Simulation summary

r²SCAN+rVV10 predicts that C3H4N4 in P-1 has an average volume per atom of 9.0 Å^3/atom. Measurements on C3H4N4 (P-1) find a volume of 9.85 Å³/atom (295 K, diffraction). r2SCAN gives orthorhombic In₆Mg₆Sr in Immm an average volume per atom of 24.6 Å^3/atom. r2SCAN predicts that orthorhombic Ag₂IrSc₃ in Cmmm has an average volume per atom of 18.7 Å^3/atom. r2SCAN predicts that La2CoAl8 in P4/mmm has an average volume per atom of 19.7 Å^3/atom. r²SCAN+U+rVV10 predicts that monoclinic MoRbBr₃Cl₃ in Cm has an average volume per atom of 31.7 Å^3/atom. r2SCAN predicts that triclinic Rh₂NiSr₈ in P1̄ has an average volume per atom of 39.4 Å^3/atom. r2SCAN gives rhombohedral SnZr₆C in R3̄ an average volume per atom of 21.0 Å^3/atom. r2SCAN predicts that Ba2AuGa3Sn4 in P-4m2 has an average volume per atom of 27.0 Å^3/atom. r²SCAN+rVV10 predicts that tetragonal BiCa₂SrN in P4/mmm has an average volume per atom of 24.8 Å^3/atom. r²SCAN+rVV10 gives hexagonal PdBa₆Sb₂ in P6̄2m an average volume per atom of 39.7 Å^3/atom. r2SCAN gives orthorhombic Al₄Ag₂Ba in Cmmm an average volume per atom of 21.5 Å^3/atom. r2SCAN gives monoclinic Au₆NbHf in C2/m an average volume per atom of 17.7 Å^3/atom. r²SCAN+rVV10 gives monoclinic MgRbAsS₃ in P2₁/m an average volume per atom of 26.3 Å^3/atom. r2SCAN predicts that orthorhombic Mg₅ScY₆ in Immm has an average volume per atom of 28.0 Å^3/atom. r2SCAN gives Yb3Pd in Pnma an average volume per atom of 28.0 Å^3/atom. r2SCAN predicts that Fe3NiPt6 in P21/m has an average volume per atom of 14.1 Å^3/atom. r²SCAN+rVV10 gives orthorhombic C₁₂H₁₂NaO₁₂Sm in C222₁ an average volume per atom of 10.2 Å^3/atom. r2SCAN gives tetragonal Ni₁₅Hf in P4/mmm an average volume per atom of 11.1 Å^3/atom. r2SCAN predicts that Mn2Ru in Cmcm has an average volume per atom of 13.8 Å^3/atom. r2SCAN gives hexagonal BiHf₂P in P6₃/mmc an average volume per atom of 21.2 Å^3/atom. r2SCAN predicts that monoclinic Os₂Ca₂Si₂C in C2/m has an average volume per atom of 17.4 Å^3/atom. r²SCAN+U predicts that triclinic MgCu₇Y₈O₂₀ in P1 has an average volume per atom of 13.1 Å^3/atom. r2SCAN predicts that cubic BiRbCs₂F₆ in Fm3̄m has an average volume per atom of 23.6 Å^3/atom. When BiRbCs2F6 (Fm-3m) is measured, the volume is 22.96 Å³/atom (diffraction). r²SCAN+rVV10 gives cubic GdLiRb₂I₆ in Fm3̄m an average volume per atom of 41.5 Å^3/atom. r2SCAN predicts that LaRuIrGe2 in I-4m2 has an average volume per atom of 18.8 Å^3/atom. r²SCAN+rVV10 predicts that tetragonal InK₂Cl₄F in P4/mmm has an average volume per atom of 26.9 Å^3/atom. r2SCAN predicts that rhombohedral SnMg in R3̄m has an average volume per atom of 24.0 Å^3/atom. r²SCAN+rVV10 predicts that C18H14CuN8 in P-1 has an average volume per atom of 10.6 Å^3/atom. Measurements on it find a volume of 11.55 Å³/atom (293 K, diffraction). r2SCAN predicts that Pd9PtAl2 in P4/mmm has an average volume per atom of 14.7 Å^3/atom. r2SCAN gives Yb2HfH8 in Imm2 an average volume per atom of 8.8 Å^3/atom. r²SCAN+U predicts that monoclinic MoBiNa₂F₈ in P2/m has an average volume per atom of 13.5 Å^3/atom. r2SCAN predicts that monoclinic Sn₂ZnBa₂ in C2/m has an average volume per atom of 34.8 Å^3/atom.